Simulation summary

rhombohedral CaO3Zr [#161] / hybrid DFT (HSE06) / volume 13 Å³/atom; vs expt.: CaO3Zr (Pm-3m): volume 12.99 Å³/atom (diffraction)
(10-10)-oriented rhombohedral AlCoFe6 surface [#166] / DFT (r2SCAN) / surface energy 2.6 J/m2
(1 0 0)-oriented monoclinic CO3Rb2 surface [#14] / r2SCAN+rVV10 / ionization energy 4.0 eV
monoclinic BiCaClO2 [#11] / hybrid DFT (HSE06) / theoretical least direct gap 4.94 eV
trigonal CuGa15O48Si16 [#157] / DFT (r2SCAN) / bulk modulus 153 GPa
rhombohedral NpO12Sc6 [#148] / hybrid DFT (HSE06) / theoretical least direct gap 4.04 eV
monoclinic C2Hf3O [#12], P interstitial / DFT (r2SCAN) (remark: with one O atom pushed out of its site, with the framework broken) / binding energy of one added P atom -0.97 eV
rhombohedral SnTa8 [#148] / DFT (r2SCAN) / density 15.70 g/cm³ / energy above competing phases 64 meV/atom / cohesive energy 7.45 eV/atom / states at Fermi level 1.24 per eV per atom
MgTiN2 [I-42d] / DFT (r2SCAN) / density 3.33 g/cm³ / energy above competing phases 123 meV/atom / cohesive energy 5.44 eV/atom
Sr2Sn [Pnma], (001) surface / r2SCAN+rVV10 / surface energy 0.7 J/m2
A-type Dy2O3 / DFT (r2SCAN) / density 9.19 g/cm³ / energy above competing phases 46 meV/atom; vs expt.: Dy2O3 (Ia-3): density 8300 kg/m³
monoclinic ordered Cu2Hg0.6Zn0.4SnS4 [#5], native S interstitial / the study of a defect (r2SCAN, against HSE06's band edges) / defect's formation energy in mid-gap, under the growth that favours it 2.17 eV / interstitial's formation energy in mid-gap, from its element 1.69 eV
double perovskite Ba2O6SbY [#225], H interstitial / r2SCAN, against HSE06's band edges / defect's donor level, below the conduction-band bottom 1.70 eV / defect's deepest level, from the nearer band edge 1.70 eV / defect's acceptor level, above the valence-band top 4.03 eV / formation energy of interstitial H⁺ at the valence-band top, from H2 gas -1.34 eV
monoclinic O32Pb7SnTi12 [#8], start: r²SCAN / GW (G0W0 from r2SCAN) / theoretical band gap 3.1 eV
hexagonal Hf5PdSb3 [#193] / DFT (r2SCAN) / net moment 0.0 μB/atom
tetragonal I2ORb4 [#139] / EOM-CCSD / mean energy of the F centre's absorption band by EOM-CCSD 1.97 eV / photon energy of the lowest part of the F centre's band by EOM-CCSD 1.90 eV / splitting of the F centre's band by EOM-CCSD 0.21 eV